Computed values

| Crystal | Space group | System | Theory | Remark | Result | lab value |
|---|---|---|---|---|---|---|
| CsGa3Se5 | P21/c | no spin | r2SCAN+rVV10 | - | ΔEf -0.92 eV atom⁻¹ | - |
| K2Se2 | P-62m, #189 | - | r2SCAN+rVV10 | - | magnetization M 0.00 μB/atom | - |
| GaPdLi | P3m1, #156 | spin-orbit: if heavy | r2SCAN | - | lowest principal resistivity ρ_min at 300 K (phonon scattering only) 19.92 μΩ cm; electrical resistivity anisotropy ratio (max/min) 1.39; r2SCAN Ziman electron-phonon resistivity at 77 K, SOC-corrected where applicable 4.27 μΩ cm; (1/ρ)(dρ/dT) of the phonon-limited resistivity at 300 K in r2SCAN with any SOC correction 0.355 % per K; r2SCAN Drude scattering time τ of electrons at 300 K, including any SOC correction 7.5 fs; plasma frequency (r2SCAN, with any SOC correction) 5.46 eV | - |
| SnSbSe3 | P-3m1, #164 | - | r2SCAN | - | G 13 GPa; E-modulus 34 GPa | - |
| Tm3As2S3 | I4/mmm, #139 | - | r2SCAN | 4f moments left out | magnetization M 0.00 μB/atom | - |
| Au3Ag2Rb | P6/mmm, #191 | - | phonons alone in r2SCAN, at 300 K | - | r2SCAN electron mean free path at 300 K 13.6 nm | - |
| Mn3Si | I4/mmm, #139 | - | PBEsol | - | lowest principal resistivity ρ_min at 300 K (phonon scattering only) 20.37 μΩ cm; average transport spin polarization P (phonon scattering only) 30 %; magnitude of the average transport spin polarization (electron–phonon scattering only) 30 %; maximum spin polarization of the phonon-limited current over all directions 84 % | - |
| InMnNaF6(1 1 0) surface | P42nm, #102 | - | r2SCAN+U | - | E_surf 0.51 J/m2 | - |
| WB4 | P63/mmc, #194 | - | r2SCAN | - | ratio of the two largest principal plasma energies (smaller/larger) 0.47; solar-weighted absorptance of a planar surface 50 %; light transmittance τv of a layer of thickness 10 nm under daylight illumination 25 %; localised surface plasmon Q factor (−ε1/ε2) for 350 nm light 0.00; reflectance at 350 nm 37 %; reflectance difference between polarizations at 350 nm 5 points | - |
| C15 Co2Lu(2 1 0) surface | - | - | r2SCAN | - | E_surf 1.89 J/m2 | - |
| orthorhombic CrLaO3(1 1 1) surface | - | - | r2SCAN | may be polar | E_surf 1.82 J/m2 | - |
| Al12BaO19 | P63mc, #186 | - | r2SCAN | - | magnetization M 0.00 μB/atom | - |
| GaLiGe2Si5As2 | P21/m, #11 | - | HSE06 | - | calculated E_gap 0.78 eV | - |
| L10 HgZr | - | spin-orbit: if heavy | Eliashberg theory (on r2SCAN's linear response, with PBEsol's spin-orbit correction) | - | isotropic Eliashberg Tc (r2SCAN, SOC-corrected where applicable) 0.6 K; superconducting transition temperature from anisotropic Eliashberg theory in r2SCAN, including any correction for spin-orbit coupling 0.7 K; λep (r2SCAN, with any SOC correction) 0.49; α²F-weighted log-average phonon energy from r2SCAN, including any correction for SOC 9.7 meV; linear specific heat coefficient γel (r2SCAN, incl. any SOC correction) 5.86 mJ/(mol K²); clean-limit λL (r2SCAN, SOC-corrected where applicable) 46 nm | - |
| post-perovskite PtCaO3 | - | - | PBEsol, at 300 K with vibrations | - | vibrationally corrected PBEsol equilibrium volume at 300 K 11.41 Å^3/atom | volume = 11.40 Å³/atom (diffraction) |
| IrSc2Ba3O9(0 0 1) surface | Immm, #71 | - | r2SCAN | - | E_surf 1.13 J/m2 | - |
| ZnAu3Ag4 | P4/mmm, #123 | - | r2SCAN | - | G 27 GPa; E-modulus 75 GPa | - |
| Al3Zr5C7 | P3m1, #156 | - | PBEsol | - | lowest principal resistivity ρ_min at 300 K (phonon scattering only) 18.58 μΩ cm; electrical resistivity anisotropy ratio (max/min) 13.93; phonon contribution to the electrical resistivity at 77 K (Ziman formula) 1.68 μΩ cm; phonon-limited temperature coefficient of resistivity α (300 K) 0.491 % per K; electron mean free time in the Drude model at 300 K 23.8 fs; unscreened plasma energy ħω_p calculated with the PBEsol functional 2.77 eV | - |
| Mn10FeGe9N20 | I-4 | - | r2SCAN | - | magnetization M 0.10 μB/atom | - |
| Sn3La5O | I4/mcm, #140 | - | r2SCAN+rVV10 | - | ρ 6.49 g/cc; formation energy ΔEcp relative to the most competing phases -17 meV/atom; cohesion energy 5.27 eV atom⁻¹; DOS at the Fermi level 0.49 per eV per atom | - |
| ZnAs2Cl2(0001) surface | R-3m, #166 | - | r2SCAN+rVV10 | - | E_surf 0.12 J/m2 | - |
| ordered K0.875Na0.125Sn0.25Ge0.75 | Pa-3, #205 | - | HSE06 | - | calculated smallest direct gap 1.87 eV | - |
| TiGeO4 | P2/c, #13 | - | r2SCAN | - | ρ 5.27 g/cc; formation energy ΔEcp relative to the most competing phases 30 meV/atom; cohesion energy 5.86 eV atom⁻¹ | - |
| Bi3PbIn4 | P4mm, #99 | - | r2SCAN, intrinsic part, bands filled at 300 K | - | spin Hall conductivity σSH from the r2SCAN meta-GGA 923 ħ/e S/cm; collinear spin Hall conductivity from r2SCAN with spins parallel to the spin current 56 ħ/e S/cm | - |
| Gd2O3 | C2/m, #12 | - | r2SCAN | without LO-TO splitting | highest Γ-point phonon frequency 600 cm^-1 | Gd2O3 (Ia-3): highest zone-centre phonon = 569 cm⁻¹ (powder, Raman) |
| Mo4Sc3Li3S14(0 0 1) surface | P1, #1 | - | r2SCAN | - | E_surf 0.07 J/m2 | - |
| WRb2OF6 | Cm, #8 | - | r2SCAN+U+rVV10 | - | volume 20.1 Å^3/atom | - |
| KVMoO6 | Cc | - | DD-r2SCANH with spin-orbit coupling | - | calculated E_gap 4.48 eV | - |
| VC | P63/mmc, #194 | - | r2SCAN | - | volume 9.0 Å^3/atom | VC (Fm-3m): volume = 9.14 Å³/atom (diffraction) |
| In3Se4 | P1 | - | r2SCAN+rVV10 | - | ρ 5.79 g/cc; formation energy ΔEcp relative to the most competing phases 4 meV/atom; cohesion energy 3.34 eV atom⁻¹ | - |
| Zr3O3N2 | Cmcm, #63 | - | r2SCAN | - | ρ 5.06 g/cc; formation energy ΔEcp relative to the most competing phases 7 meV/atom; cohesion energy 7.30 eV atom⁻¹ | - |
| Ni2Tl2O7(0 0 1) surface | Imma, #74 | no spin | r2SCAN+U | may be polar | E_surf 1.22 J/m2 | - |